Calculated properties

GFN1-xTB (tight binding) run on Ti2SSe3 (No. 156) (remark: doubtful: it relaxed to a cell whose proportions differ from the given one's by over 8%; without LO-TO splitting) finished: maximum zone-center phonon frequency (no LO-TO splitting) = 302 1/cm
SevenNet-l3i5 (machine-learned potential) run on tin carbide (No. 58) (remark: without LO-TO splitting) finished: maximum zone-center phonon frequency (no LO-TO splitting) = 1163 1/cm
PET-MAD-S 1.6 (machine-learned potential) run on GeSi7 (No. 215), -3.6% biaxial strain in (001), no Poisson relaxation (remark: without LO-TO splitting) finished: maximum zone-center phonon frequency (no LO-TO splitting) = 549 1/cm
DFT-LDA run on GeC (P63/mmc), at 1 GPa (remark: without LO-TO splitting) finished: maximum zone-center phonon frequency (no LO-TO splitting) = 899 1/cm
DFT (PBEsol) run on PZT 50/50 (No. 123), with the lattice vectors of Ba2ZrTiO6 (remark: without LO-TO splitting) finished: maximum zone-center phonon frequency (no LO-TO splitting) = 750 1/cm
PET-OMAD-S (machine-learned potential) run on zinc-blende GaN (F-43m), +1.6% uniaxial strain along [001] (remark: without LO-TO splitting) finished: maximum zone-center phonon frequency (no LO-TO splitting) = 530 1/cm [expt.: unstrained GaN (F-43m): highest zone-centre phonon = 552 cm⁻¹]
DFT (PBEsol) run on CrB-type nickel monoboride, +1.5% strain along [001], no Poisson relaxation (remark: without LO-TO splitting) finished: maximum zone-center phonon frequency (no LO-TO splitting) = 757 1/cm
MACE-MPA-0 (machine-learned potential) run on NiSnS2 (No. 164) (remark: without LO-TO splitting) finished: maximum zone-center phonon frequency (no LO-TO splitting) = 228 1/cm
MACE-MPA-0 (machine-learned potential) run on Co2Ni5Al7 (P2/m) (remark: without LO-TO splitting) finished: maximum zone-center phonon frequency (no LO-TO splitting) = 350 1/cm
DFT (PBE) run on cubic PbTiO3 (Pm-3m) (remark: without LO-TO splitting) finished: maximum zone-center phonon frequency (no LO-TO splitting) = 463 1/cm [expt.: PbTiO3 (tetragonal, P4mm): highest zone-centre phonon = 794 cm⁻¹ (single crystal, A1(LO3) mode, Raman)]
DFT (PBE) run on fluorite-type CoSi2 (Fm-3m) (remark: without LO-TO splitting) finished: maximum zone-center phonon frequency (no LO-TO splitting) = 332 1/cm
PET-OMAD-S (machine-learned potential) run on TiHfSi (P63/mmc), +1.2% biaxial strain in the (0001) plane (remark: without LO-TO splitting) finished: maximum zone-center phonon frequency (no LO-TO splitting) = 329 1/cm
MACE-MPA-0 (machine-learned potential) run on Y3AlO6 (No. 146) (remark: without LO-TO splitting) finished: maximum zone-center phonon frequency (no LO-TO splitting) = 613 1/cm
DFT (PBE) run on HfBiCl, atomically thin sheet, biaxial in-plane strain ε = +2% (remark: without LO-TO splitting) finished: maximum zone-center phonon frequency (no LO-TO splitting) = 271 1/cm
DFT (PBEsol) run on TiCo (No. 221), -4.5% isotropic strain within the (001) plane (remark: doubtful; without LO-TO splitting) finished: maximum zone-center phonon frequency (no LO-TO splitting) = 239 1/cm
PET-OMat-S+D3(BJ) (machine-learned potential) run on NaMgLaMoO6 (No. 216) (remark: without LO-TO splitting) finished: maximum zone-center phonon frequency (no LO-TO splitting) = 852 1/cm
PBE+D3(BJ) run on InBNP (No. 160) (remark: without LO-TO splitting) finished: maximum zone-center phonon frequency (no LO-TO splitting) = 950 1/cm
Stillinger-Weber (force field) run on HgZnS2 (P3m1), +1.5% uniaxial strain along [11-20] (remark: without LO-TO splitting) finished: maximum zone-center phonon frequency (no LO-TO splitting) = 449 1/cm
DFT-LDA run on H2CdO2 (P-3m1), -1.5% uniaxial strain along [0001], other dimensions held (remark: without LO-TO splitting) finished: maximum zone-center phonon frequency (no LO-TO splitting) = 3545 1/cm [expt.: unstrained H2CdO2 (P-3m1): highest zone-centre phonon = 3607 cm⁻¹ (powder, infrared absorption)]
PET-MAD-S 1.6 (machine-learned potential) run on AgAl (No. 187), +2.4% isotropic strain within the (0001) plane (remark: without LO-TO splitting) finished: maximum zone-center phonon frequency (no LO-TO splitting) = 241 1/cm
DFT (PBEsol) run on GaAl4Sb5 (Imm2), -0.75% biaxial strain in the (100) plane (remark: without LO-TO splitting) finished: maximum zone-center phonon frequency (no LO-TO splitting) = 321 1/cm
PET-MAD-S 1.6 (machine-learned potential) run on Ge3Sn3N8 (No. 44) (remark: without LO-TO splitting) finished: maximum zone-center phonon frequency (no LO-TO splitting) = 845 1/cm
MACE-MPA-0+D3(BJ) (machine-learned potential) run on In3GaP4 (No. 115), -1.6% isotropic strain within the (001) plane (remark: without LO-TO splitting) finished: maximum zone-center phonon frequency (no LO-TO splitting) = 356 1/cm
DFT (PBEsol) run on lonsdaleite (carbon), +1% isotropic strain within the (0001) plane (remark: without LO-TO splitting) finished: maximum zone-center phonon frequency (no LO-TO splitting) = 1276 1/cm [expt.: unstrained C (diamond, Fd-3m): highest zone-centre phonon = 1332 cm⁻¹ (single crystal, T2g, Raman)]
DFT (PBEsol) run on Ti2PdZn (No. 123) (remark: without LO-TO splitting) finished: maximum zone-center phonon frequency (no LO-TO splitting) = 255 1/cm
DFT-LDA run on Na2PtO2 (Immm), -1.2% biaxial strain in the (001) plane (remark: without LO-TO splitting) finished: maximum zone-center phonon frequency (no LO-TO splitting) = 572 1/cm
DFT (PBE) run on HfNiGe (F-43m), +2% biaxial strain in the (001) plane (remark: without LO-TO splitting) finished: maximum zone-center phonon frequency (no LO-TO splitting) = 230 1/cm
r2SCAN meta-GGA run on WSSe, atomically thin sheet, biaxial in-plane strain ε = -1.6% (remark: without LO-TO splitting) finished: maximum zone-center phonon frequency (no LO-TO splitting) = 426 1/cm
r2SCAN meta-GGA run on In2AgZn (No. 225) (remark: without LO-TO splitting) finished: maximum zone-center phonon frequency (no LO-TO splitting) = 93 1/cm
DFT (PBE) run on Mg2AlTaO6 (No. 225) (remark: without LO-TO splitting) finished: maximum zone-center phonon frequency (no LO-TO splitting) = 935 1/cm
GFN1-xTB (tight binding) run on WMoSe4 (No. 59), uniaxially strained by -1% along [010] (remark: without LO-TO splitting) finished: maximum zone-center phonon frequency (no LO-TO splitting) = 306 1/cm
Stillinger-Weber (force field) run on wurtzite cadmium sulphide (No. 186), sheared by +4.5% between the [11-20] and [0001] axes (remark: without LO-TO splitting) finished: maximum zone-center phonon frequency (no LO-TO splitting) = 386 1/cm [expt.: CdS (F-43m): highest zone-centre phonon = 246 cm⁻¹ (film, 4.1 nm, 100 K, in situ resonant Raman)]